Computed values

GeO6Zr2 (space group C2, monoclinic), uniaxial strain ∥ [001]: +0.5% by mBJ (remark: doubtful) => harmonic average of the effective mass of holes over crystal directions 4.707 m_0
ordered Sn0.5Si0.5O2 (space group I4_1md, tetragonal), -2.4% biaxial strain parallel to (001) by DFT-r2SCAN => volume 9.6 A^3/atom
Fe9PtPd2 (space group P4/mmm) by DFT-PBEsol => net magnetization 2.09 Bohr magnetons per atom
zinc-blende OZn by PBE+D4+U => volume 11.4 A^3/atom [experiment: OZn (P63mc): volume = 11.90 Å³/atom (293 K, diffraction)]
ordered Si0.5Ge0.5 (space group Cm, monoclinic) by DFT-r2SCAN => formation energy 0.01 eV per atom
Li2ScTaIr4 (space group R-3m) by MACE-MPA-0 (machine-learned potential) => lowest zone-center optical phonon frequency (negative if imaginary) 73.66 cm^-1
Al3Pt5 (space group Pbam, orthorhombic), +1.2% biaxial strain parallel to (001) by DFT-PBE => electronic density of states near the Fermi level (within about 0.4 eV) 0.269 states/eV per atom
BaO6PbTi2 (space group I4mm, tetragonal) by DFT-PBE (remark: without LO-TO splitting) => highest phonon wavenumber at q = 0 (without LO–TO splitting) 786 cm^-1